DFT results

Crystal  Symmetry  Case  Method  Cell volume per atom [Å³ per atom]  observed
ordered W₀.₅Mo₀.₅O₃  P4mm, No. 99  -  DFT (PBEsol)  13.9  -
MgScGaO₄  R3m, No. 160  -1.5% biaxial strain parallel to (0001)  r2SCAN meta-GGA  11.1  -
anatase TiO2  I41/amd  -0.75% uniaxial strain along [001]  rev-vdW-DF2  11.5  unstrained TiO2 (I41/amd): volume = 11.37 Å³/atom (298 K, diffraction)
SrSnBr₄  P4/nmm, No. 129  P = 1 GPa  rVV10  30.5  -
LaNiSi  I4₁md, No. 109  -  DFT (PBEsol)  19.7  -
ordered Ge₀.₈Si₀.₂  Imma, No. 74  -  DFT (PBEsol)  22.2  -
Mn₂Al₂PbSi  P4mm, No. 99  -  MACE-MPA-0 (machine-learned potential)  16.5  -
ordered Ge₀.₂₅Si₀.₇₅O₂  C2/m, No. 12  +2% biaxial strain parallel to (010)  r2SCAN meta-GGA  8.4  -
Zn4S2SeTe  P1  P1 order with 54% unlike pairs  PET-OMat-S (machine-learned potential)  23.2  -
Pt10Zn3Sn3  Amm2  -1.2% biaxial strain in the (100) plane  DFT (PBEsol)  15.5  -
PtCuAl  P3m1  at 9 GPa  DFT (PBEsol)  13.2  -
BaSr2Sn3O9  P4/mmm  +3% biaxial strain in the (001) plane  DFT (PBEsol)  14.2  -